Calculated properties

According to HISS, NiSn in P63/mmc (on the lattice of PtSn) has a computed band gap of 0.00 eV. At the DFT (PBEsol) level, LiVF6 in C2/m (uniaxial strain ∥ [001]: +2.4%, transverse dimensions constant) shows a computed band gap of 3.11 eV. When SrRuO3 (phase not stated) is measured, the band gap is 0 eV (metallic, no gap). According to DFT (r2SCAN), SrRuO3 in I4/mcm has a computed band gap of 0.00 eV. At the hybrid DFT (HSE06) level, W2CuPt in P4/mmm shows a computed band gap of 0.00 eV. When HfNi2Al (Fm-3m) is measured, the band gap is 0 eV (a metal, no gap). At the DFT (r2SCAN) level, L21 HfNi2Al shows a computed band gap of 0.00 eV. At the HISS level, YAlN2 in P2/m shows a computed band gap of 2.45 eV. According to PBEsol0, CdCu2GeTeSe3 in Cm has a computed band gap of 1.30 eV. According to HSE03, SbTeCl in C2/m (constrained to the SbSeCl lattice) has a computed band gap of 0.24 eV. At the HISS level, TlGeI3 in R-3 (constrained to the TlSnI3 lattice) shows a computed band gap of 3.64 eV. According to DD-RSH-CAM, CsRbMg3SiAs4 in P2 (+1.5% shear strain between [010] and [100]) has a computed band gap of 2.06 eV. According to SCAN+rVV10, TaTiSiC3 in P3m1 has a computed band gap of 0.00 eV. According to hybrid DFT (HSE06), TaRuAs in F-43m has a computed band gap of 1.31 eV. According to hybrid DFT (HSE06), Ge3Sn6C in R3m (at 1.5 gigapascals) has a computed band gap of 0.00 eV. At the DFT (r2SCAN) level, Zr4SeS3 in I4mm shows a computed band gap of 0.00 eV. According to DFT (r2SCAN), Ta2AlCo5 in C222 (ε_[100] = +1.2%, uniaxial) has a computed band gap of 0.00 eV. According to hybrid DFT (HSE06), Ti4GaSnN2 in P-6m2 (constrained to the Zr4GaSnN2 lattice) has a computed band gap of 0.00 eV.